BaCaZr2O6 [Pmm2]
functional: PW91
remark: doubtful: it includes the strain energy of another functional's geometry
formation energy per atom: -3.31 eV atom⁻¹

BaBeTe2 [R-3m]
functional: WC
formation energy per atom: -0.62 eV atom⁻¹

NiAs-type PtBi [P6_3/mmc, hexagonal]
functional: PET-MAD-S 1.6 (machine-learned potential)
formation energy per atom: -0.28 eV atom⁻¹

ordered TiSi0.5Ge0.5 [Pmmm, orthorhombic]
functional: PBE
remark: doubtful: it includes the strain energy of another functional's geometry
formation energy per atom: -0.47 eV atom⁻¹

LiAu2 [Cmmm]
functional: PBEsol
formation energy per atom: -0.30 eV atom⁻¹

Ti7PdSi8 [Pm, monoclinic]
functional: PBEsol
formation energy per atom: -0.75 eV atom⁻¹

TiNbAlC [P-6m2, hexagonal], P-6m2 order with 0% unlike pairs
functional: PET-MAD-S 1.6 (machine-learned potential)
formation energy per atom: -0.72 eV atom⁻¹

CoCO3 [R-3c, rhombohedral], spins ferromagnetic
functional: WC
remark: doubtful: it includes the strain energy of another functional's geometry
formation energy per atom: -1.12 eV atom⁻¹
experiment: CoCO3 (R-3c): formation enthalpy -170 kcal/mol, or -1.47 eV/atom (298 K)

ScPb2NbO6 [Amm2, orthorhombic]
functional: PBEsol
remark: doubtful: it includes the strain energy of another functional's geometry
formation energy per atom: -2.41 eV atom⁻¹

Fe6CoNi [Amm2, orthorhombic]
functional: PBEsol
formation energy per atom: 0.03 eV atom⁻¹

NbWMo2Te8 [P-6m2, hexagonal]
functional: r²SCAN
remark: doubtful: it includes the strain energy of another functional's geometry
formation energy per atom: -0.28 eV atom⁻¹

PbWS2Te2 [P3m1]
functional: SevenNet-0 (machine-learned potential)
remark: doubtful: it includes the strain energy of another functional's geometry
formation energy per atom: -0.37 eV atom⁻¹

RuCoSi4 [P4/mmm, tetragonal]
functional: PBEsol
formation energy per atom: -0.45 eV atom⁻¹

YAlN2 [C2/m, monoclinic]
functional: PW91
remark: doubtful: it includes the strain energy of another functional's geometry
formation energy per atom: -1.37 eV atom⁻¹

LiCaAlF6 (LiCAF)
functional: PET-MAD-S 1.6 (machine-learned potential)
formation energy per atom: -3.88 eV atom⁻¹

NbMo [Pm-3m, cubic]
functional: PET-MAD-S 1.6 (machine-learned potential)
formation energy per atom: -0.10 eV atom⁻¹

GeGa2Te4 [R3m]
functional: rev-vdW-DF2
remark: doubtful: it includes the strain energy of another functional's geometry
formation energy per atom: -0.17 eV atom⁻¹

Ir2CoPdSi8 [R-3m, rhombohedral]
functional: MACE-MPA-0 (machine-learned potential)
formation energy per atom: -0.40 eV atom⁻¹

WGeSi [Cmcm]
functional: LDA
formation energy per atom: -0.21 eV atom⁻¹

NbW2MoSe8 [Pmm2, orthorhombic]
functional: r2SCAN+rVV10
remark: doubtful: it includes the strain energy of another functional's geometry
formation energy per atom: -0.73 eV atom⁻¹

Al3P2As [Imm2, orthorhombic]
functional: PBEsol
remark: doubtful: it includes the strain energy of another functional's geometry
formation energy per atom: -0.53 eV atom⁻¹

ZrPd6Ge3Si3 [P-6m2, hexagonal]
functional: PW91
remark: doubtful: it includes the strain energy of another functional's geometry
formation energy per atom: -0.33 eV atom⁻¹

Mn2Fe3Co3 [Pmm2, orthorhombic]
functional: r²SCAN
remark: doubtful: it includes the strain energy of another functional's geometry
formation energy per atom: 0.40 eV atom⁻¹

CaCuOS [Pmmm, orthorhombic]
functional: PBE
formation energy per atom: -1.19 eV atom⁻¹

ordered Hf0.5Ti0.5O2 [I4_1/amd, tetragonal]
functional: MACE-MPA-0+D3(BJ) (machine-learned potential)
formation energy per atom: -3.40 eV atom⁻¹
experiment: HfTiO4 (orthorhombic alpha-PbO2 type, disordered, Pbcn): formation enthalpy -2034 kJ/mol (powder, 298 K, oxide-melt solution calorimetry with tabulated oxide enthalpies)

LaHfPt2 [Amm2]
functional: vdW-DF-C09
formation energy per atom: -0.97 eV atom⁻¹

Bi2S3, free-standing 2D crystal
functional: PBEsol+D3
formation energy per atom: -0.42 eV atom⁻¹

cubic Cu2Se [Fm-3m, cubic]
functional: LDA
formation energy per atom: 0.03 eV atom⁻¹
experiment: formation enthalpy -55 kJ/mol (α cubic)

In2Al2PAs3 [Pmm2]
functional: PBEsol
formation energy per atom: -0.32 eV atom⁻¹

HfNbGe2O8 [I-4]
functional: AM05
remark: doubtful: it includes the strain energy of another functional's geometry
formation energy per atom: -2.30 eV atom⁻¹

Na3ClI2 [P-3m1, trigonal]
functional: PBE+D3
formation energy per atom: -1.66 eV atom⁻¹

ordered Hf0.5Ti0.5NbC2 [R3m, rhombohedral]
functional: r²SCAN
formation energy per atom: -0.91 eV atom⁻¹